DFT results

* La₆P₅S (C2/m, monoclinic), (0 1 0)-oriented surface, 6.3 Å thick layer: r2SCAN mean nearest-neighbour distance 2.951 angstrom, film thickness measured between the outermost atomic centers 4.148 angstrom, shortest interatomic distance 2.921 angstrom
* Y₃Ge₂ (P4/mbm, tetragonal), (1 0 0)-oriented surface, 11.3 Å thick layer: PBEsol work function φ 3.12 eV
* CaSr₅ (Pmmn, orthorhombic), Ti atom occupying a Ca lattice site, 1-in-4 replacement: PBEsol (remark: doubtful) total magnetic moment per cell 8.014 μB
* UIr2Si2 (P4/nmm): TASK (remark: not the ground state) calculated electronic band gap 0.00 eV; vs measured: band gap = 0 eV (CaBe2Ge2 type, a metal, no gap)
* Al₂AgCo (Fm3̄m, cubic), neutral Co-on-Ag antisite, 32-site supercell: r2SCAN average nearest-neighbor outward relaxation at the defect site -0.126 angstrom, largest displacement magnitude among host-lattice atoms 0.126 angstrom
* LiNaTe (P6̄2m, hexagonal), Bi atom occupying a Te lattice site (next to 6 Li and 3 Na), x_Bi = 11.1%: AK13 total magnetic moment per cell 1 μB, maximum site-projected spin moment 0.341 μB
* Y₃As₂Bi (P3̄m1, trigonal), (101̄0)-oriented surface, 3.6 Å thick layer: WC calculated electronic band gap 0.00 eV
* Sn₃CuAuCo (P3̄m1, trigonal), (101̄0)-oriented surface, 10.6 Å thick layer: HSE06 calculated electronic band gap 0.00 eV
* SnGe₄SSe₄ (R3m, rhombohedral): r2SCAN atomic volume 24.2 A^3/atom
* Zn₆AgZr₂ (P6/mmm, hexagonal), (112̄0)-oriented surface, 7.6 Å thick layer: PBEsol work function φ 4.55 eV
* Ga₂CuTi₆ (P6̄2m, hexagonal), Mg atom occupying a Ti lattice site (12-fold site), 1-in-18 replacement: PET-OMat-S (machine-learned potential) ΔE_sub 0.38 eV
* Al₂InY₅ (Fmmm, orthorhombic), neutral Al-on-Y antisite (4-fold site), 32-site supercell: PBEsol DOS within ~0.4 eV of EF 1.047 states/eV per atom
* Pt₃Ni₂Sc (Cmmm, orthorhombic): r2SCAN calculated density 13.42 g/cm3, mean nearest-neighbour distance 2.558 angstrom, unit-cell parameter a 4.831 angstrom, cell parameter along the b axis 8.885 angstrom, cell length c 4.309 angstrom, mean nearest-neighbour (NN) distance of nickel for a coordination number of 6 2.501 angstrom
* SnIn₃Au₃ (R3̄, rhombohedral), (112̄0)-oriented surface, 8.2 Å thick layer: r2SCAN surface energy 0.50 J/m^2
* Zn8SSeTe6 (Pmm2), neutral Te-on-Zn antisite (next to 1 S and 3 Te), 32-atom cell, from the pure elements: MACE-MPA-0+D3(BJ) (machine-learned potential) defect formation enthalpy ΔHf 2.49 eV
* Cu2HgGeSSe3 (Cm), (010) surface, 16.1 Å film: LDA ionisation energy 5.34 eV
* ordered GaSe₀.₅S₀.₅ (R3m, rhombohedral), free-standing 2D crystal, 1L nanosheet: PBE0@PBE calculated smallest direct gap 4.000 eV
* Ge₂Sb₂SeTe₄ (Cm, monoclinic), (0 1 0)-oriented surface, 5.9 Å thick layer: HSEsol calculated electronic band gap 1.21 eV; vs measured: Ge2Sb2SeTe4 (alloy, R-3m): band gap = 0.59 eV (film, FTIR reflectance and ellipsometry)
* AgYOSe (R3̄m, rhombohedral), (112̄0)-oriented surface, 7.9 Å thick layer: HSE06 ionisation energy 5.60 eV
* AlB2-type HfB₂ (P6/mmm, hexagonal), neutral O interstitial defect, Hf-rich case, periodic cell with 24 atoms: r2SCAN (remark: doubtful) defect formation enthalpy ΔHf 2.09 eV
* Hg3ZnTe4 (R3m), (11-20) surface, 6.8 Å film: r2SCAN surface energy 0.18 J/m^2
* Ti5Mo3N4 (Pmm2): r2SCAN DOS within ~0.4 eV of EF 0.608 states/eV per atom
* AuSrP (P6̄m2, hexagonal), (112̄0)-oriented surface, 8.6 Å thick layer: r2SCAN ionisation energy 3.58 eV
* ZnV2O6 (Amm2), (110) surface, 7.4 Å film: r2SCAN ionisation energy 7.98 eV